When monoclinic CuAgCo2 [No. 10] (under biaxial strain of +1.5% in the (001) plane) is calculated with DFT-PBEsol, the longest Cu–neighbour distance in the first coordination sphere is 2.630 Å and the strain along the (001) plane normal is -0.996 %.
Measurements on unstrained MgBr2 (P-3m1) find a band gap of 8.2 eV. We ran HSE06@PBE on CdI2-type MgBr2 [No. 164] (under biaxial strain of +0.5% in the (0001) plane) and found that its calculated band-gap energy is 5.5 eV.
We ran LAK on 1T-MoS2 and found that its DOS near EF (about ±0.2 eV) is 0.386 states/eV per atom.
We ran SevenNet-0 (machine-learned potential) on tetragonal NbZrPbBaO6 [No. 99] and found that its enthalpy of formation is -2.6 eV per atom.
We ran SevenNet-l3i5 (machine-learned potential) on monoclinic GeC3O8 [No. 5] and found that its isotropic shear modulus μ (Hill approximation) is 64.97 GPa, its Young's modulus (Voigt–Reuss–Hill average) is 154.5 GPa, its Poisson's ratio (Voigt–Reuss–Hill average) is 0.189, its longitudinal wave velocity of the polycrystalline aggregate is 6.966 km s⁻¹, its shear sound speed (polycrystalline) is 4.315 km s⁻¹ and its Debye temperature from elastic constants is 671.6 K.
We ran DFT-PBE on rhombohedral CuAu5 [No. 155] and found that its DOS near EF (about ±0.2 eV) is 0.319 states/eV per atom.
When monoclinic Ga2La4N5 [No. 12] is calculated with PET-OMat-S (machine-learned potential), the enthalpy of formation is -1.0 eV per atom.
In experiments on unstrained Tl2SiF6 (Fm-3m), the highest zone-centre phonon is 690 cm⁻¹ (powder, ATR infrared spectroscopy). We ran DFT-PBEsol on Tl2SiF6 [Fm-3m] (-3% biaxial strain in the (111) plane) (remark: without LO-TO splitting) and found that its ω_max(Γ) is 705 cm⁻¹.
When trigonal ordered Mg0.5Zn0.5Se [No. 156] is calculated with DFT-PBE, the lattice parameter a is 4.143 Å, the unit cell dimension c is 13.59 Å, the D_calc is 4.071 g/cm3 and the mean nearest-neighbour distance is 2.520 Å.
In the lab, Ge (Fd-3m) shows a highest zone-centre phonon of 300.5 cm⁻¹ (diamond cubic, 300 K, micro-Raman spectroscopy). When diamond-cubic Ge is calculated with r2SCAN+rVV10 (remark: without LO-TO splitting), the ω_max(Γ) is 302 cm⁻¹.
When tetragonal FeAl3Co4 [No. 123] (ordered P4/mmm structure with 50% unlike-atom pairs) is calculated with DFT-PBE, the D_calc is 6.686 g/cm3 and the mean nearest-neighbour distance is 2.462 Å.
We ran PET-MAD-S 1.6 (machine-learned potential) on monoclinic ScY2NaS4 [No. 12] (uniaxial [010] strain of +3%, laterally clamped) and found that its strain energy Es is 6.995 meV per atom and its uniaxial stress (tension positive) is 3.491 GPa.
We ran MACE-MPA-0 (machine-learned potential) on rhombohedral V2Ta3Hf2C7 [No. 160] and found that its enthalpy of formation is -0.7 eV per atom.
We ran DFT-PBEsol on tetragonal Re2GaCsO6 [No. 123] ([100]–[001] shear strain: +1.12%) and found that its mean nearest-neighbour distance is 1.985 Å, its shortest O–neighbor distance in the first coordination shell is 1.869 Å and its longest O–neighbour distance in the first coordination sphere is 2.104 Å.
We ran PET-OMat-S (machine-learned potential) on monoclinic ordered Hf0.5Zr0.5O2 [No. 7] (under biaxial strain of -1% in the (001) plane) and found that its strain energy Es is 2.998 meV per atom and its average in-plane normal stress (+ tensile, − compressive) is -4.208 GPa.
As measured, BiI3 (R-3) has a volume of 42.23 Å³/atom (diffraction). When trigonal BiI3 [No. 162] is calculated with PET-OMat-S+D3(BJ) (machine-learned potential), the atomic volume is 42 Å^3/atom.